Calculated properties

* WOTe (P-6m2): rev-vdW-DF2 (remark: doubtful: differences from other cells or methods may come from unequal k-meshes, smearings or other settings) softest optical mode frequency at q = 0 (negative if unstable) 13.66 cm⁻¹
* In4SSeTe2 (I-4m2, #119), +4.5% biaxial strain parallel to (001): PBEsol (remark: doubtful) elastic strain energy 26.55 meV/atom
* GaInSe2 (I222, #23): PBE V/N 26.6 A^3/atom
* Al3GaO6 (Cm, #8): PBE cell length a 12.06 Å, b-axis length 2.969 Å, c-axis length 5.735 Å, density 4.113 g/cm³, ⟨d_NN⟩ 1.834 Å, conventional-cell β 104.1 degrees
* N2P2Pb3 (Pm, #6): PBE density of states N(E) averaged over approximately E_F ± 0.4 eV 0.295 states/eV per atom
* Ga2SSe, isolated sheet, in-plane strain: +1%, biaxial: PET-OMat-S (machine-learned potential) softest optical mode frequency at q = 0 (negative if unstable) 58.62 cm⁻¹
* MgOsTaZn (P4mm, #99), under 8 GPa pressure: PBEsol V/N 15.2 A^3/atom
* α-GaO4P (P3_121, #152), under 16 GPa pressure: AM05 calculated smallest direct gap 5.096 eV; vs measured: GaO4P (P3121) at ambient pressure: band gap 7.1 eV
* K3Mn2O6Sb (C2/m, #12): PBE+U cell length a 5.699 Å, b-axis length 9.873 Å, c-axis length 6.406 Å, conventional-cell β 107.2 degrees
* Cd2ZnS3 (I-4m2): r2SCAN conduction-band effective mass 0.17 m_e
* Mo2NbP4Ta (Amm2, #38), -1.5% biaxial strain parallel to (001): r2SCAN density of states N(E) averaged over approximately E_F ± 0.2 eV 0.438 states/eV per atom, elastic strain energy 9.174 meV/atom, average in-plane stress (tensile positive) -6.544 GPa
* AlO3Ti (P6_3/mmc, #194): PBEsol calculated band gap 0.00 eV